According to HSE06, BPS4 in I-4 has a calculated smallest direct gap of 3.40 eV. Measurements on BPS4 (alloy, Ibam) find a band gap of 3.3 eV (UV-vis-NIR spectroscopy). At the HSEsol level, NiAs-type barium monoxide shows a calculated smallest direct gap of 3.73 eV and a ρ_calc of 6.45 g/cm3. Experimentally, BaO (NaCl type, Fm-3m) has a smallest direct gap of 3.98 eV (single crystal, 2 K, direct gap at X point). Experimentally, BaO (halite type, Fm-3m) has a density of 6.02 g/cm³. According to r2SCAN+U, Fe2GdLaO6 in Pmc2_1 has a calculated smallest direct gap of 2.69 eV. At the optB86b-vdW level, InLiPtZr in F-43m shows a calculated smallest direct gap of 1.56 eV. According to HSE06, NaAlH4 in I41/a has a calculated smallest direct gap of 5.97 eV. At the HSE06 level, GeSi2O6 in C2 shows a calculated smallest direct gap of 6.93 eV. At the r2SCANh level, CaHgO2 in R-3m shows a calculated smallest direct gap of 4.09 eV, a ρ_calc of 6.59 g/cm3 and an E_hull (compound itself excluded from the hull) of -111 meV atom⁻¹. According to HSE06, AlCaF6Rb in F-43m has a calculated smallest direct gap of 9.52 eV. At the HSE06 level, AlCuS4Sn in Cmcm shows a calculated smallest direct gap of 0.25 eV. According to LDA, ordered BiI1.5Cl1.5 in C2/c has a calculated smallest direct gap of 2.58 eV. At the r2SCAN+rVV10 level, Sc2SeS2 in Immm shows a calculated smallest direct gap of 1.88 eV. At the r2SCAN+rVV10 level, Cl6In2Te in Fm-3m shows a calculated smallest direct gap of 2.75 eV. According to r2SCAN+U, Ca2CrTaO6 in P21/c has a calculated smallest direct gap of 2.90 eV. According to HSE06, BaHf(PO4)2 in C2/m has a calculated smallest direct gap of 6.83 eV, a ρ_calc of 4.64 g/cm3 and an E_hull (compound itself excluded from the hull) of -16 meV atom⁻¹. At the HSE06 level, AlRbSb2 in Cc shows a calculated smallest direct gap of 1.64 eV. At the r2SCAN level, Hf2O5Pb in C2/m shows a calculated smallest direct gap of 3.16 eV. According to r2SCAN+U, CsFeK2O4 in I-42m has a calculated smallest direct gap of 0.93 eV. At the r2SCAN+U level, CuNi2O3 in C2 shows a calculated smallest direct gap of 1.06 eV. At the HSE06 level, CaLaNO4 in Cm shows a calculated smallest direct gap of 3.64 eV, a ρ_calc of 3.97 g/cm3 and an E_hull (compound itself excluded from the hull) of 85 meV atom⁻¹. According to r2SCAN+rVV10, Tl3AgCr4O14 in C2/c has a calculated smallest direct gap of 1.86 eV. According to HSE06, KSrTaO4 in P3m1 has a calculated smallest direct gap of 5.34 eV and a ρ_calc of 4.75 g/cm3. At the r2SCAN level, LiN3Th2 in R-3m shows a calculated smallest direct gap of 1.95 eV. According to PBE0, beta-B2HfO5 has a calculated smallest direct gap of 7.20 eV, a ρ_calc of 6.87 g/cm3 and an E_hull (compound itself excluded from the hull) of -27 meV atom⁻¹. According to HSE06, O6RhSc3 in R-3 has a calculated smallest direct gap of 3.87 eV. At the PBE0 level, barite-type barium fluoroberyllate shows a calculated smallest direct gap of 10.73 eV and a ρ_calc of 4.41 g/cm3. At the HSE06 level, CuLiSe in P4_2/mmc shows a calculated smallest direct gap of 1.23 eV and a ρ_calc of 4.92 g/cm3. At the HSEsol level, InLiMg2Te4 in I-4 shows a calculated smallest direct gap of 2.40 eV, a ρ_calc of 4.33 g/cm3 and an E_hull (compound itself excluded from the hull) of 6 meV atom⁻¹. At the r2SCAN+rVV10 level, Co2O3 in R-3c shows a calculated smallest direct gap of 1.41 eV. At the HSE06 level, Cd2V2O7 in C2/m shows a calculated smallest direct gap of 4.20 eV. According to HSE06, Ba2CaWO6 in Fm-3m has a calculated smallest direct gap of 4.37 eV, a calculated SOC-corrected band gap of 4.30 eV, a ρ_calc of 6.67 g/cm3 and an E_hull (compound itself excluded from the hull) of -62 meV atom⁻¹. When Ba2CaWO6 (I4/m) is measured, the band gap is 3.6 eV (powder, diffuse reflectance) and the optical gap is 3.6 eV (at room temperature, from the onset of optical absorption). At the PBEsol level, Ag3Au5S4 in R-3m shows a calculated smallest direct gap of 1.73 eV. According to HSE06, iron(III) oxyfluoride (FeOF) in Pmn2_1 has a calculated smallest direct gap of 4.00 eV.